First-principles data

Task: estimate the DFT (PBEsol) result for NiCu₂Al [F4̄3m, cubic].
Answer: DOS near E_F (about ±0.2 eV) 0.395 states/eV per atom, average Fermi velocity 8.196 10⁵ m/s, isotropic shear modulus μ (Hill approximation) 41.10 GPa, Young's modulus (Voigt–Reuss–Hill average) 114.0 GPa, C11 172.2 GPa and C12 167.2 GPa

Q: What does DFT-LDA give for diyttrium carbide [R3̄m, rhombohedral] (+3% [0001] uniaxial strain, lateral dimensions fixed)?
A: The DOS near E_F (about ±0.2 eV) is 0.928 states/eV per atom and the average Fermi velocity is 2.423 10⁵ m/s.

Task: estimate the DFT-LDA result for TaGe [P63/mmc].
Answer: DOS near E_F (about ±0.2 eV) 0.831 states/eV per atom

Q: What does vdW-DF-cx give for LuNi2Sn [Fm-3m] (on the lattice of LiNi2Sn)?
A: The DOS near E_F (about ±0.2 eV) is 0.586 states/eV per atom, the average Fermi velocity is 3.838 10⁵ m/s and the max. atomic spin moment m_s is 0.000 μB.

Q: What does DFT (PBEsol) give for L12 Pt₃Pb [Pm3̄m, cubic]?
A: The DOS near E_F (about ±0.2 eV) is 0.296 states/eV per atom, the average Fermi velocity is 2.981 10⁵ m/s, the isotropic shear modulus μ (Hill approximation) is 53.14 GPa, the Young's modulus (Voigt–Reuss–Hill average) is 146.9 GPa, the C11 is 259.8 GPa and the C12 is 181.7 GPa.

Q: What does DFT (PBEsol) give for AlB2-type scandium diboride (under 3 GPa)?
A: The DOS near E_F (about ±0.2 eV) is 0.304 states/eV per atom, the average Fermi velocity is 6.105 10⁵ m/s, the direction-averaged ω_p is 5.712 eV, the basal-plane Drude plasma energy ħω_p is 5.847 eV, the ω_p ∥ c is 5.431 eV and the ρ × λ (directional average) is 9.574 10⁻¹⁶ Ω m².

Q: What does DFT (PBEsol) give for TiNbGe [P3m1, trigonal]?
A: The DOS near E_F (about ±0.2 eV) is 0.771 states/eV per atom, the average Fermi velocity is 2.958 10⁵ m/s, the direction-averaged ω_p is 3.699 eV, the basal-plane Drude plasma energy ħω_p is 4.419 eV, the ω_p ∥ c is 1.411 eV and the ρ × λ (directional average) is 14.54 10⁻¹⁶ Ω m².

Task: estimate the DFT (PBEsol) result for AuSn3 [Pm-3m] (remark: doubtful).
Answer: DOS near E_F (about ±0.2 eV) 0.372 states/eV per atom

Task: estimate the r2SCAN meta-GGA result for NaAlSi [P4/nmm].
Answer: DOS near E_F (about ±0.2 eV) 0.095 states/eV per atom, direction-averaged ω_p 1.609 eV, basal-plane Drude plasma energy ħω_p 1.956 eV, ρ × λ (directional average) 82.48 10⁻¹⁶ Ω m², ρ_0λ within the basal plane 57.17 10⁻¹⁶ Ω m² and c-axis resistivity–mean free path product 720.9 10⁻¹⁶ Ω m²

Task: estimate the DFT (PBEsol) result for gamma-molybdenum monocarbide [P6̄m2, hexagonal].
Answer: DOS near E_F (about ±0.2 eV) 0.210 states/eV per atom, average Fermi velocity 5.706 10⁵ m/s, direction-averaged ω_p 4.289 eV, basal-plane Drude plasma energy ħω_p 4.445 eV, ω_p ∥ c 3.959 eV and ρ × λ (directional average) 16.12 10⁻¹⁶ Ω m²

Task: estimate the DFT-LDA result for omega-phase hafnium.
Answer: DOS near E_F (about ±0.2 eV) 0.846 states/eV per atom and average Fermi velocity 3.662 10⁵ m/s

Task: estimate the PW91 result for rock-salt ScN [Fm-3m].
Answer: DOS near E_F (about ±0.2 eV) 0.021 states/eV per atom

Q: What does DFT (PBE) give for RuMo3N4 [P-6m2]?
A: The DOS near E_F (about ±0.2 eV) is 0.535 states/eV per atom.

Task: estimate the DFT (PBEsol) result for AlCu [R3̄m, rhombohedral].
Answer: DOS near E_F (about ±0.2 eV) 0.311 states/eV per atom, average Fermi velocity 9.468 10⁵ m/s, direction-averaged ω_p 8.329 eV, basal-plane Drude plasma energy ħω_p 8.695 eV, ω_p ∥ c 7.543 eV and ρ × λ (directional average) 7.474 10⁻¹⁶ Ω m²

In experiments on Pt (Fm-3m) at ambient pressure, the plasma energy is 6.6 eV (300 K, infrared Drude fit).
Q: What does r2SCAN meta-GGA give for fcc platinum (under 20 GPa)?
A: The DOS near E_F (about ±0.2 eV) is 1.584 states/eV per atom, the average Fermi velocity is 4.789 10⁵ m/s, the direction-averaged ω_p is 9.465 eV and the ρ × λ (directional average) is 3.420 10⁻¹⁶ Ω m².

Q: What does WC give for CuIr [P6̄m2, hexagonal]?
A: The DOS near E_F (about ±0.2 eV) is 1.172 states/eV per atom.

Task: estimate the DFT (PBEsol) result for Ta₃VC₄ [Cmmm, orthorhombic] (in the Ta₃NbC₄ lattice).
Answer: DOS near E_F (about ±0.2 eV) 0.389 states/eV per atom

Q: What does r2SCAN meta-GGA give for TiNb₂N₃ [P6̄m2, hexagonal]?
A: The DOS near E_F (about ±0.2 eV) is 0.378 states/eV per atom, the isotropic shear modulus μ (Hill approximation) is 197.8 GPa, the Young's modulus (Voigt–Reuss–Hill average) is 489.2 GPa, the C11 is 577.3 GPa, the C12 is 185.2 GPa and the C13 is 118.3 GPa.

Task: estimate the PW91 result for InTe [Fm-3m] (-3% biaxial strain in the (111) plane).
Answer: DOS near E_F (about ±0.2 eV) 0.440 states/eV per atom and average Fermi velocity 10.24 10⁵ m/s

Task: estimate the r2SCAN meta-GGA result for B2 ZrRu [Pm3̄m, cubic] (+3% (001) biaxial strain, out-of-plane dimension fixed).
Answer: DOS near E_F (about ±0.2 eV) 0.265 states/eV per atom, direction-averaged ω_p 4.287 eV, basal-plane Drude plasma energy ħω_p 4.224 eV, ω_p ∥ c 4.409 eV, ρ × λ (directional average) 20.51 10⁻¹⁶ Ω m² and ρ_0λ within the basal plane 21.05 10⁻¹⁶ Ω m²

Q: What does r2SCAN meta-GGA give for Ni3Si [Pm-3m] (remark: doubtful)?
A: The DOS near E_F (about ±0.2 eV) is 0.464 states/eV per atom.

When HfN (Fm-3m) is measured, the plasma energy is 8.01 eV (film, 295 K, Drude-Lorentz fit to published optical spectra).
Task: estimate the DFT (PBEsol) result for rock-salt hafnium nitride [Fm3̄m, cubic] (+2.4% (110) biaxial strain, out-of-plane dimension fixed).
Answer: DOS near E_F (about ±0.2 eV) 0.317 states/eV per atom, average Fermi velocity 10.41 10⁵ m/s, direction-averaged ω_p 8.930 eV, ρ × λ (directional average) 6.781 10⁻¹⁶ Ω m², elastic strain energy 26.11 meV atom⁻¹ and mean in-plane stress σ_∥ (positive = tensile) 14.30 GPa

Q: What does PW91 give for HfZr₂N₃ [I4/mmm, tetragonal]?
A: The DOS near E_F (about ±0.2 eV) is 0.314 states/eV per atom.

Task: estimate the DFT (PBEsol) result for purple plague (AuAl₂) [Fm3̄m, cubic].
Answer: DOS near E_F (about ±0.2 eV) 0.303 states/eV per atom, average Fermi velocity 10.88 10⁵ m/s, direction-averaged ω_p 7.605 eV and ρ × λ (directional average) 10.18 10⁻¹⁶ Ω m²